{"compound": "WMoTe4", "space_group": "No. 8", "system": "+1.6% uniaxial deformation along [010]", "method": "HSE06@PBE", "calculated band gap [eV]": 1.2}
{"compound": "Hf2ZrSiO8", "space_group": "No. 119", "system": "ε_biax = +1.5% in the (001) plane", "method": "vdW-DF-cx", "calculated smallest direct gap [eV]": 4.343}
{"compound": "Hf3NbSe8", "system": "2D sheet", "method": "GGA-PBE", "density of states within about 0.2 eV of the Fermi level [states/eV per atom]": 0.382}
{"compound": "ZnBi", "space_group": "No. 61", "system": "ε_biax = +3% in the (001) plane", "lab value": "unstrained ZnBi (P63mc): volume = 33.44 Å³/atom (diffraction)", "method": "LDA", "volume [Å³/atom]": 26}
{"compound": "Sr2GeMnO6", "space_group": "No. 164", "method": "GGA-PBEsol", "remark": "not the ground state; doubtful", "mean electron mass [m_e]": 1.74}
{"compound": "zirconium nitride", "space_group": "No. 194", "system": "ε_biax = +1.5% in the (0001) plane", "lab value": "unstrained ZrN (NaCl type, Fm-3m): band gap = 0 eV (a metal, no gap)", "method": "optB88-vdW", "calculated band gap [eV]": 0.0}
{"compound": "AlB3N3P", "space_group": "No. 156", "system": "P = 1.5 GPa", "method": "LDA", "density of states within about 0.2 eV of the Fermi level [states/eV per atom]": 0.088}
{"compound": "rutile SnO2", "space_group": "P42/mnm", "lab value": "C44 = 103 GPa (single crystal, ultrasonic pulse superposition), Poisson's ratio = 0.29 (298 K)", "method": "PET-MAD-S 1.6 (machine-learned potential)", "elastic constant C44 [GPa]": 98.69, "Poisson's ratio (Hill average)": 0.290}